{"formula": "intermetallic ZrOsBe4", "sg": "F-43m", "xc": "DFT (r2SCAN)", "shear modulus [GPa]": 114, "Young's modulus [GPa]": 284}
{"formula": "C40 tantalum disilicide", "xc": "DFT (r2SCAN)", "shear modulus [GPa]": 157, "Young's modulus [GPa]": 373, "expt.": "shear modulus = 151 GPa (295 K, resonant ultrasound spectroscopy), Young's modulus = 359 GPa (295 K, resonant ultrasound spectroscopy)"}
{"formula": "Ag8Hg4Ge3NbTe8S8", "sg": "C2", "xc": "r2SCAN+rVV10", "shear modulus [GPa]": 12, "Young's modulus [GPa]": 33}
{"formula": "La2Zn6Ge3 (lanthanum zinc germanide)", "sg": "P-62m", "xc": "DFT (r2SCAN)", "shear modulus [GPa]": 57, "Young's modulus [GPa]": 139}
{"formula": "Li2ZnSiTe4", "sg": "I-42m", "xc": "r2SCAN+rVV10", "shear modulus [GPa]": 14, "Young's modulus [GPa]": 36}
{"formula": "ScRuB2 (scandium ruthenium boride)", "sg": "Pnma", "xc": "DFT (r2SCAN)", "shear modulus [GPa]": 126, "Young's modulus [GPa]": 318}
{"formula": "As2P2S7", "sg": "P2_1/c", "xc": "r2SCAN+rVV10", "shear modulus [GPa]": 6, "Young's modulus [GPa]": 16}
{"formula": "NaPdH2 (sodium palladium hydride)", "sg": "P4/mmm", "xc": "DFT (r2SCAN)", "shear modulus [GPa]": 36, "Young's modulus [GPa]": 89}
{"formula": "Y2Mo3Si4 (yttrium molybdenum silicide)", "sg": "P2_1/c", "xc": "DFT (r2SCAN)", "shear modulus [GPa]": 105, "Young's modulus [GPa]": 260}
{"formula": "CaMg7Hg8O16 (calcium magnesium mercury oxide)", "sg": "C2/m", "xc": "DFT-PBEsol", "shear modulus [GPa]": 28, "Young's modulus [GPa]": 76}
{"formula": "AuSbTe", "sg": "C2/m", "xc": "r2SCAN+rVV10", "shear modulus [GPa]": 21, "Young's modulus [GPa]": 53}
{"formula": "La3Al2O7 (lanthanum aluminum oxide)", "sg": "I4/mmm", "xc": "DFT (r2SCAN)", "shear modulus [GPa]": 107, "Young's modulus [GPa]": 271}
{"formula": "Cu2CdGeTe3S", "sg": "Cm", "xc": "r2SCAN+rVV10", "shear modulus [GPa]": 24, "Young's modulus [GPa]": 63}
{"formula": "Fe8Co2Si (iron cobalt silicide)", "sg": "R-3m", "xc": "DFT (r2SCAN)", "shear modulus [GPa]": 87, "Young's modulus [GPa]": 224}
{"formula": "intermetallic Mn2Fe3Al4", "sg": "C2/m", "xc": "DFT (r2SCAN)", "shear modulus [GPa]": 68, "Young's modulus [GPa]": 169}
{"formula": "Ag2SiS3", "sg": "P21/c", "xc": "r2SCAN+rVV10", "shear modulus [GPa]": 15, "Young's modulus [GPa]": 40}